RhSn₂ [I4/mcm, no. 140] by vdW-DF-cx => average volume per atom 19.5 A^3/atom [experiment: volume = 19.25 Å³/atom (diffraction)]
Ba₂SmInTe₅ [Cmc2₁, no. 36], using the r2SCAN-rVV10 relaxed structure by PBE0 (remark: 4f levels left out) => calculated minimum direct band gap 1.97 eV
AlB2-type LuB₂ by MACE-MPA-0 (a learned potential that was trained on PBE), at its own relaxed structure and not DFT's => formation energy -0.71 eV atom⁻¹
rock-salt CaO [Fm-3m] by r²SCAN => formation energy -3.23 eV atom⁻¹ [experiment: formation enthalpy = -635.09 kJ/mol (lime, 298 K, calorimetry)]
IrAs₃ [Im3̄, no. 204] by HSE06, corrected for spin-orbit coupling => formation energy -0.57 eV atom⁻¹
Rb₃Ta₂AsS₁₁ [Cc, no. 9], using the r2SCAN-rVV10 relaxed structure by r2SCANh => calculated band gap Eg 2.73 eV [experiment: optical gap = 2.21 eV (powder, electronic absorption spectroscopy)]
Ag2WO4 [Pnn2] by BEEF-vdW => formation energy -1.29 eV atom⁻¹ [experiment: Ag2WO4 (phase not stated): formation enthalpy = -221.2 kcal/mol (298 K)]
CsSmGeSe4 [P212121] by B3LYP (remark: 4f levels left out) => calculated band gap Eg 2.93 eV [experiment: band gap = 2.2 eV]
barite-type SrSO₄ by r2SCAN0 => high-frequency dielectric constant ε∞ 2.55
BaTiSi₃O₉ [P6̄c2, no. 188] by revTPSS => average volume per atom 13.6 A^3/atom [experiment: volume = 13.31 Å³/atom (diffraction)]
orthorhombic Cu₂CdGeS₄, r²SCAN-relaxed geometry by DD-r2SCANH with spin-orbit coupling => calculated minimum direct band gap 1.68 eV [experiment: band gap = 2.05 eV (orthorhombic wurtzite-like, quoted from earlier experiment)]
cerussite (PbCO₃) [Pnma, no. 62] by revTPSS => average volume per atom 13.6 A^3/atom [experiment: volume = 13.50 Å³/atom (diffraction)]